Simulation summary

We ran PET-OMat-S (machine-learned potential) on SnSi3 (space group Pmmn) (-2.25% biaxial strain in the (010) plane) and found that its volume per atom is 23.0 Å3/atom.
When ZnMoN2 (space group P63/mmc, hexagonal) ((10-10) biaxial strain, ε = +1.5%) is calculated with HSE06, the volume per atom is 9.9 Å3/atom.
We ran HSE06 on EuSi2 (space group I4/mmm, tetragonal) and found that its volume per atom is 26.0 Å3/atom. Measurements on EuSi2 (P6/mmm) find a volume of 21.24 Å³/atom (diffraction).
We ran r2SCAN+D3(BJ) on Al2SeSI2 (space group P-1) and found that its volume per atom is 31.3 Å3/atom.
We ran r2SCAN on Cs3Au2I (space group Immm, orthorhombic) and found that its volume per atom is 52.0 Å3/atom.
We ran WC on MoZn4 (space group Im-3m) and found that its volume per atom is 19.6 Å3/atom.
We ran r2SCAN+SOC on Y2ZnSi (space group Amm2, orthorhombic) and found that its volume per atom is 22.9 Å3/atom.
When SrNb2O6 (space group C2/m, monoclinic) is calculated with SevenNet-0 (machine-learned potential), the volume per atom is 15.4 Å3/atom. In experiments on SrNb2O6 (P21/c), the volume is 13.18 Å³/atom (diffraction).
We ran PBEsol on BaSrPd2As2 (space group P-3m1) and found that its volume per atom is 24.1 Å3/atom.
When ordered Hg0.25Zn0.5Cd0.25S0.25Se0.75 (space group Cm, monoclinic) is calculated with Stillinger-Weber (force field), the volume per atom is 24.5 Å3/atom.
When hexagonal La2O3 (+1.5% strain applied along the [1-100] axis) is calculated with r2SCAN, the volume per atom is 16.5 Å3/atom. In experiments on unstrained La2O3 (Ia-3), the volume is 18.62 Å³/atom (diffraction).
When TaIrGe (space group F-43m, cubic) is calculated with r2SCAN, the volume per atom is 17.9 Å3/atom.